DFT results

Q: What does DFT (PBEsol) give for pyrite-type SnO<sub>2</sub> (under uniaxial strain of +1% in the [111] direction, other dimensions fixed) (remark: without LO-TO splitting)?
A: The highest zone-center phonon frequency is 622 cm⁻¹.
Experiment gives unstrained SnO2 (P42/mnm) a highest zone-centre phonon of 781 cm⁻¹ (Raman).

Q: What does PET-OMAD-S (machine-learned potential) give for Cu<sub>4</sub>AlGaS<sub>6</sub> (space group No. 8) ((001) in-plane biaxial strain of -1.2%) (remark: without LO-TO splitting)?
A: The highest zone-center phonon frequency is 439 cm⁻¹.

Task: estimate the MACE-MPA-0 (machine-learned potential) result for PbGe<sub>8</sub>Si<sub>3</sub> (space group No. 156) (remark: without LO-TO splitting).
Answer: highest zone-center phonon frequency 349 cm⁻¹

Q: What does DFT (r2SCAN) give for CaSc<sub>2</sub>PdPt (space group No. 63) (remark: without LO-TO splitting)?
A: The highest zone-center phonon frequency is 303 cm⁻¹.

Q: What does SevenNet-0 (machine-learned potential) give for Ba<sub>2</sub>MgS<sub>2</sub>I<sub>2</sub> (space group No. 139) (remark: without LO-TO splitting)?
A: The highest zone-center phonon frequency is 269 cm⁻¹.

Task: estimate the DFT (r2SCAN) result for In<sub>5</sub>Ga<sub>2</sub>As<sub>3</sub>P<sub>4</sub> (space group No. 160) (remark: without LO-TO splitting).
Answer: highest zone-center phonon frequency 360 cm⁻¹

Q: What does SevenNet-0 (machine-learned potential) give for TaNbRu4Cu2 (space group I4/mmm) (remark: without LO-TO splitting)?
A: The highest zone-center phonon frequency is 229 cm⁻¹.

Task: estimate the DFT (PBEsol) result for Ca<sub>3</sub>Au<sub>2</sub> (space group No. 164) (remark: without LO-TO splitting).
Answer: highest zone-center phonon frequency 188 cm⁻¹

Task: estimate the MACE-MPA-0 (machine-learned potential) result for Mg<sub>2</sub>HgSTe<sub>2</sub> (space group No. 44) (remark: without LO-TO splitting).
Answer: highest zone-center phonon frequency 286 cm⁻¹

Q: What does DFT (r2SCAN) give for Fe<sub>2</sub>Pd<sub>4</sub>CuPt (space group No. 65) (pressurized to 8 GPa) (remark: without LO-TO splitting)?
A: The highest zone-center phonon frequency is 262 cm⁻¹.

Q: What does rVV10 give for Mo3S3Se2Te (space group Cm) (-0.75% biaxial strain in the (001) plane) (remark: without LO-TO splitting)?
A: The highest zone-center phonon frequency is 402 cm⁻¹.

Task: estimate the DFT (r2SCAN) result for Ca2HfTiSb4 (space group P2/m) (remark: without LO-TO splitting).
Answer: highest zone-center phonon frequency 212 cm⁻¹

Q: What does PET-OMat-S (machine-learned potential) give for V<sub>2</sub>MoCr (space group No. 216) (under biaxial strain of +3% in the (001) plane, other dimensions fixed) (remark: without LO-TO splitting)?
A: The highest zone-center phonon frequency is 274 cm⁻¹.

Task: estimate the rVV10 result for InSbSSe2 (space group P3m1) (remark: without LO-TO splitting).
Answer: highest zone-center phonon frequency 207 cm⁻¹

Task: estimate the CHGNet 0.3.0 (machine-learned potential) result for BaNi<sub>2</sub>P<sub>2</sub> (space group No. 139) (remark: without LO-TO splitting).
Answer: highest zone-center phonon frequency 267 cm⁻¹

Q: What does r²SCAN+D3(BJ) give for TlHSe (space group P-1) (remark: without LO-TO splitting)?
A: The highest zone-center phonon frequency is 4345 cm⁻¹.

Task: estimate the BLYP result for Sr<sub>2</sub>H<sub>3</sub>Br (space group No. 164) (at the lattice parameters of Ba<sub>2</sub>H<sub>3</sub>Br) (remark: without LO-TO splitting).
Answer: highest zone-center phonon frequency 777 cm⁻¹

Task: estimate the DFT (r2SCAN) result for CaLiLuIn (space group No. 216) (remark: without LO-TO splitting).
Answer: highest zone-center phonon frequency 273 cm⁻¹

Task: estimate the PET-OMat-S (machine-learned potential) result for CaYZn<sub>4</sub> (space group No. 216) (remark: without LO-TO splitting).
Answer: highest zone-center phonon frequency 190 cm⁻¹

Q: What does DFT (PBEsol) give for CdZrZn<sub>2</sub> (space group No. 123) (remark: without LO-TO splitting)?
A: The highest zone-center phonon frequency is 194 cm⁻¹.

Task: estimate the vdW-DF result for hexagonal close-packed Ti (remark: without LO-TO splitting).
Answer: highest zone-center phonon frequency 168 cm⁻¹

Task: estimate the hybrid DFT (HSE06) result for LiAg<sub>3</sub> (space group No. 221) (remark: without LO-TO splitting).
Answer: highest zone-center phonon frequency 286 cm⁻¹

Task: estimate the PET-MAD-S 1.6+D3(BJ) (machine-learned potential) result for Ba<sub>2</sub>SrNSb (space group No. 123) (at the lattice parameters of Ba<sub>2</sub>SrNBi) (remark: without LO-TO splitting).
Answer: highest zone-center phonon frequency 144 cm⁻¹

Task: estimate the DFT (r2SCAN) result for Na<sub>4</sub>H<sub>2</sub>O<sub>2</sub>BrCl (space group No. 6) (-2% strain applied along the [010] axis) (remark: without LO-TO splitting).
Answer: highest zone-center phonon frequency 3766 cm⁻¹

Task: estimate the DFT (PBEsol) result for Cs2NaInI4 (space group P2/m) (remark: without LO-TO splitting).
Answer: highest zone-center phonon frequency 109 cm⁻¹

Q: What does SevenNet-l3i5 (machine-learned potential) give for Al3GaS3Se3 (space group R3) (remark: without LO-TO splitting)?
A: The highest zone-center phonon frequency is 356 cm⁻¹.

Q: What does DFT (r2SCAN) give for MoCoRh5Ga (space group Pmmm) (remark: without LO-TO splitting)?
A: The highest zone-center phonon frequency is 252 cm⁻¹.

Q: What does MACE-MPA-0 (machine-learned potential) give for VRuPtAu (space group No. 47) ((100) in-plane biaxial strain of +3%) (remark: without LO-TO splitting)?
A: The highest zone-center phonon frequency is 196 cm⁻¹.

Q: What does DFT (r2SCAN) give for Ca<sub>6</sub>S<sub>5</sub>Se (space group No. 12) (remark: without LO-TO splitting)?
A: The highest zone-center phonon frequency is 276 cm⁻¹.

Q: What does DFT (r2SCAN) give for Ge3HfO8 (space group P2/m) (remark: without LO-TO splitting)?
A: The highest zone-center phonon frequency is 843 cm⁻¹.

Q: What does PET-MAD-S 1.6 (machine-learned potential) give for CuHg2AlS4 (space group I-4) (remark: without LO-TO splitting)?
A: The highest zone-center phonon frequency is 423 cm⁻¹.

Task: estimate the DFT (r2SCAN) result for MgCdSSe (space group No. 25) (pressurized to 1.5 GPa) (remark: without LO-TO splitting).
Answer: highest zone-center phonon frequency 351 cm⁻¹